At the r²SCAN+rVV10 level, CdP$_2$H$_6$I$_2$ (C2/m) shows a ΔH$_f$ of -0.2 eV/atom.
At the r²SCAN level, BaBe$_4$O$_5$ (C2/m) shows a ΔH$_f$ of -2.8 eV/atom.
According to r²SCAN+rVV10, Sc2CI2 (R-3m) has a ΔH$_f$ of -1.1 eV/atom.
According to r²SCAN, AcPdGe (P6$_3$/mmc) has a ΔH$_f$ of -1.0 eV/atom.
At the r²SCAN level, BaZrF6 (Cmme) shows a ΔH$_f$ of -4.2 eV/atom.
At the r²SCAN level, Pd2As3P (R-3) shows a ΔH$_f$ of -0.3 eV/atom.
At the r²SCAN level, MoP$_2$ (Cmc2$_1$) shows a ΔH$_f$ of -0.6 eV/atom.
At the PBE level, Ba$_2$Bi$_3$ (Immm) shows a ΔH$_f$ of -0.8 eV/atom.
According to r²SCAN, CaPtAl$_4$Si$_2$ (P-3m1) has a ΔH$_f$ of -0.6 eV/atom.
According to LDA, YbPd2Pb (Fm-3m) has a ΔH$_f$ of -0.6 eV/atom.
According to r²SCAN+rVV10, Li5Pb2Cl13 (P-1) has a ΔH$_f$ of -1.5 eV/atom.
Measurements on SnS (Pnma) find a formation enthalpy of -110 kJ/mol, or -0.57 eV/atom (298 K, thermochemical tables). According to r²SCAN, α-SnS has a ΔH$_f$ of -0.4 eV/atom.
At the r²SCAN level, Ca$_2$H$_2$Te (P-3m1) shows a ΔH$_f$ of -1.1 eV/atom.
Measurements on PdCu (Pm-3m) find a formation enthalpy of -25.3 kJ/mol, or -0.131 eV/atom. At the r²SCAN level, B2 PdCu (Pm-3m) shows a ΔH$_f$ of -0.1 eV/atom.
According to r²SCAN, Y2O2(SeO3) (P-1) has a ΔH$_f$ of -2.8 eV/atom.
At the r²SCAN+rVV10 level, PbMgI4 (P-3m1) shows a ΔH$_f$ of -1.0 eV/atom.
At the r²SCAN level, Mg3TeO6 (R-3) shows a ΔH$_f$ of -2.3 eV/atom.
At the r²SCAN level, Y$_2$Ta$_2$O$_7$Cl$_2$ (C2/m) shows a ΔH$_f$ of -3.3 eV/atom.
At the r²SCAN+rVV10 level, CaSnS$_2$ (P2$_1$/c) shows a ΔH$_f$ of -1.4 eV/atom.
At the r²SCAN+rVV10 level, LuCs₃As₂ (#71) shows a ΔH$_f$ of -0.6 eV/atom.
According to r²SCAN, SrCdSnS$_4$ (I-4) has a ΔH$_f$ of -1.1 eV/atom.
At the r²SCAN+rVV10 level, CaBe2As2 (I4/mmm) shows a ΔH$_f$ of -0.7 eV/atom.
When CuInSe2 (I-42d) is measured, the formation enthalpy is -200 kJ/mol. According to r²SCAN+rVV10, chalcopyrite CuInSe$_2$ has a ΔH$_f$ of -0.5 eV/atom.
According to r²SCAN, Pt$_3$Cu$_2$Ga (C2/m) has a ΔH$_f$ of -0.2 eV/atom.